Within HSE06, Li₃NiOF₃ [P4/mmm] is found to have a theoretical band gap of 4.62 eV. AgInSiTe₄ [I4̄] was studied in HSE06, where its theoretical band gap equals 2.07 eV. Within GW (G0W0@r2SCAN), La₂GeI₂ [R3̄m] is found to have a theoretical band gap of 0.80 eV. Rb₄NiO₃ [Cc] was studied in r²SCAN, where its theoretical band gap equals 0.94 eV. RbOH·2H₂O [P4mm] was studied in r²SCAN, where its theoretical band gap equals 5.36 eV. CsPO₃ [P2₁] was studied in HSE06, where its theoretical band gap equals 7.00 eV. CrNbOF₅ [P1] was studied in HSE06, where its theoretical band gap equals 1.69 eV. Experimentally, RbF (Fm-3m) has an optical gap of 9.5 eV (lowest absorption peak). Within HSE06, RbF [Pm3̄m] is found to have a theoretical band gap of 8.40 eV. In experiments on P2O5 (amorphous), the optical gap is 8.6 eV (UV absorption edge). Within r²SCAN, O-form P₂O₅ is found to have a theoretical band gap of 6.42 eV. RbNa₂Au₃Bi₂ [R3̄m] was studied in r2SCAN+rVV10, where its theoretical band gap equals 0.15 eV. Within r2SCAN0, RbLi₄F₅ [Cmcm] is found to have a theoretical band gap of 10.04 eV. Within HSE06, CsHgAlF6 [Imma] is found to have a theoretical band gap of 4.58 eV. K₂CSe₃ [C2/c] was studied in r²SCAN, where its theoretical band gap equals 1.30 eV. CsAg3O2 [P-3m1] was studied in r2SCAN+rVV10, where its theoretical band gap equals 1.63 eV. Within HSE06, K₂Ni₃S₄ [Fddd] is found to have a theoretical band gap of 2.21 eV. Within r2SCAN+D3, P₄S₁₆ [P1̄] is found to have a theoretical band gap of 2.50 eV. Within r²SCAN, RbZnP₃O₉ [R3] is found to have a theoretical band gap of 5.79 eV. Experimentally, KYS2 (R-3m) has a band gap of 4.01 eV (doped, band edge in photoluminescence excitation). Within r2SCANh, KYS₂ [R3̄m] is found to have a theoretical band gap of 3.35 eV. Within HSE06, TlLaF4 [I41/amd] is found to have a theoretical band gap of 5.59 eV. PtSnI₈ [C2] was studied in r2SCAN+rVV10, where its theoretical band gap equals 0.44 eV. CuBe₂GaTe₄ [I4̄2m] was studied in HSE06, where its theoretical band gap equals 1.61 eV. TbAgS₂ [P4̄2₁m] was studied in HSE06 (remark: 4f levels left out), where its theoretical band gap equals 2.19 eV. Within PBE, SnS₈ [I4̄] is found to have a theoretical band gap of 2.21 eV. Within HSE06, ZnIn₃SnN₅ [Cm] is found to have a theoretical band gap of 0.32 eV.